DFT results

crystal	symmetry	case	functional	volume [Å³ per atom]	observed
ZrCl₄ (zirconium tetrachloride)	P2/c	pressure: 3 GPa	MACE-MPA-0+D3(BJ) (machine-learned potential)	24.8	ZrCl4 (P2/c) at ambient pressure: volume 27.82 Å³/atom (diffraction)